Simulation summary

Ga3CdSc2 [P3m1] | PBEsol | bulk resistivity at room temperature 41 uOhm cm
D019 SnNi3 | r²SCAN | bulk resistivity at room temperature 12 uOhm cm [experimental value: resistivity = 6.5 μΩ cm (single crystal, 300 K, resistivity with current along c)]